Within SevenNet-l3i5 (machine-learned potential), Fe₇Ni₂ (P3̄m1) (remark: without LO-TO splitting) is found to have a highest phonon wavenumber at q = 0 (without LO–TO splitting) of 246 1/cm.

Within MACE-MPA-0 (machine-learned potential), Ag₄Hg₅Al (P4/mmm) (remark: without LO-TO splitting) is found to have a highest phonon wavenumber at q = 0 (without LO–TO splitting) of 136 1/cm.

Zr₃Ir₂PdGaAl₂ (Amm2) was studied in PET-MAD-S 1.6 (machine-learned potential) (remark: without LO-TO splitting), where its highest phonon wavenumber at q = 0 (without LO–TO splitting) equals 320 1/cm.

Sc₂Zn₅Pb (Amm2) was studied in MACE-MPA-0 (machine-learned potential) (remark: doubtful: it relaxed to a cell whose proportions differ from the given one's by over 8%; without LO-TO splitting), where its highest phonon wavenumber at q = 0 (without LO–TO splitting) equals 203 1/cm.

Within r²SCAN, GdOH (R3̄m) (remark: without LO-TO splitting) is found to have a highest phonon wavenumber at q = 0 (without LO–TO splitting) of 1073 1/cm.

Within SevenNet-0 (machine-learned potential), TaNb2Co2Al7 (Cm) (remark: without LO-TO splitting) is found to have a highest phonon wavenumber at q = 0 (without LO–TO splitting) of 373 1/cm.

Zr6InSi (P-6m2) was studied in PET-OMAD-S (machine-learned potential) (remark: without LO-TO splitting), where its highest phonon wavenumber at q = 0 (without LO–TO splitting) equals 232 1/cm.

V₄C₂InSn (P6̄m2) was studied in GGA-PBEsol (remark: without LO-TO splitting), where its highest phonon wavenumber at q = 0 (without LO–TO splitting) equals 690 1/cm.

Within MACE-MPA-0 (machine-learned potential), TiW₃Si₂C₆ (P3m1) (remark: without LO-TO splitting) is found to have a highest phonon wavenumber at q = 0 (without LO–TO splitting) of 695 1/cm.

Na₄UO₅ (I4/m) (uniaxial strain ∥ [001]: +1.5%) was studied in r²SCAN (remark: without LO-TO splitting), where its highest phonon wavenumber at q = 0 (without LO–TO splitting) equals 678 1/cm.

Within r²SCAN, CoPt3 (P4/nmm) (remark: doubtful; without LO-TO splitting) is found to have a highest phonon wavenumber at q = 0 (without LO–TO splitting) of 243 1/cm.

K₂CaSnSe₄ (P2/m) was studied in PET-MAD-S 1.6 (machine-learned potential) (remark: without LO-TO splitting), where its highest phonon wavenumber at q = 0 (without LO–TO splitting) equals 232 1/cm.

Ag₃SbO₄ (C2/c) was studied in SevenNet-0 (machine-learned potential) (remark: without LO-TO splitting), where its highest phonon wavenumber at q = 0 (without LO–TO splitting) equals 632 1/cm.

Within GGA-PBEsol, La₃RuSn (Pm3̄m) (remark: without LO-TO splitting) is found to have a highest phonon wavenumber at q = 0 (without LO–TO splitting) of 132 1/cm.

TiHf₂S₅Se (Cm) was studied in PET-OMat-S+D3(BJ) (machine-learned potential) (remark: without LO-TO splitting), where its highest phonon wavenumber at q = 0 (without LO–TO splitting) equals 338 1/cm.

Cu₅RuAl₆ (Cmmm) was studied in GGA-PBEsol (remark: without LO-TO splitting), where its highest phonon wavenumber at q = 0 (without LO–TO splitting) equals 371 1/cm.

Within GGA-PBEsol, Ni₆Ge₂Si (P6̄2m) (remark: without LO-TO splitting) is found to have a highest phonon wavenumber at q = 0 (without LO–TO splitting) of 398 1/cm.

Within SevenNet-l3i5+D3(BJ) (machine-learned potential), Cd₃SiS₂F₆ (P3̄m1) (remark: without LO-TO splitting) is found to have a highest phonon wavenumber at q = 0 (without LO–TO splitting) of 702 1/cm.

Within GGA-PBEsol, AuCuGaAl (F-43m) (remark: without LO-TO splitting) is found to have a highest phonon wavenumber at q = 0 (without LO–TO splitting) of 207 1/cm.

Within GGA-PBEsol, SrGe₂Te₃ (P3̄m1) (remark: without LO-TO splitting) is found to have a highest phonon wavenumber at q = 0 (without LO–TO splitting) of 164 1/cm.

Within PET-MAD-S 1.6 (machine-learned potential), iodide of Millon's base (Hg₂NI) (remark: without LO-TO splitting) is found to have a highest phonon wavenumber at q = 0 (without LO–TO splitting) of 648 1/cm.

Li₂NiIn (F4̄3m) was studied in GGA-PBEsol (remark: without LO-TO splitting), where its highest phonon wavenumber at q = 0 (without LO–TO splitting) equals 415 1/cm.

Within SevenNet-0+D3(BJ) (machine-learned potential), SrCa4MgSe6 (C2/m) (remark: without LO-TO splitting) is found to have a highest phonon wavenumber at q = 0 (without LO–TO splitting) of 227 1/cm.

Ru₃Mo₄ (I4/mmm) was studied in GGA-PBEsol (remark: without LO-TO splitting), where its highest phonon wavenumber at q = 0 (without LO–TO splitting) equals 228 1/cm.

Within rVV10, C₁₀H₈Cl₂F₂N₂Pt (P1̄) (remark: without LO-TO splitting) is found to have a highest phonon wavenumber at q = 0 (without LO–TO splitting) of 3158 1/cm.

Au₄CuIn (F4̄3m) was studied in GGA-PBEsol (remark: without LO-TO splitting), where its highest phonon wavenumber at q = 0 (without LO–TO splitting) equals 243 1/cm.

W₂Mo₅ (I4/mmm) was studied in EAM (force field) (remark: without LO-TO splitting), where its highest phonon wavenumber at q = 0 (without LO–TO splitting) equals 246 1/cm.

Within rev-vdW-DF2, PdSnSe₄ (P2₁/c) (remark: doubtful: it relaxed to a cell whose proportions differ from the given one's by over 8%; without LO-TO splitting) is found to have a highest phonon wavenumber at q = 0 (without LO–TO splitting) of 200 1/cm.

W₅Se₈ (C2/m) was studied in PET-MAD-S 1.6 (machine-learned potential) (remark: without LO-TO splitting), where its highest phonon wavenumber at q = 0 (without LO–TO splitting) equals 288 1/cm.

Within HSE06+D3(BJ), crystalline borazine (BNH₂) (external pressure of 1.5 GPa) (remark: without LO-TO splitting) is found to have a highest phonon wavenumber at q = 0 (without LO–TO splitting) of 3647 1/cm. When BNH2 (P43212) at ambient pressure is measured, the highest zone-centre phonon is 3442 cm⁻¹ (105 K, ATR infrared spectroscopy).

Within DFT-LDA, KAgCl₃ (R3̄c) (remark: without LO-TO splitting) is found to have a highest phonon wavenumber at q = 0 (without LO–TO splitting) of 312 1/cm.

MgMo5Te8 (F-43m) was studied in MACE-MPA-0 (machine-learned potential) (remark: without LO-TO splitting), where its highest phonon wavenumber at q = 0 (without LO–TO splitting) equals 299 1/cm.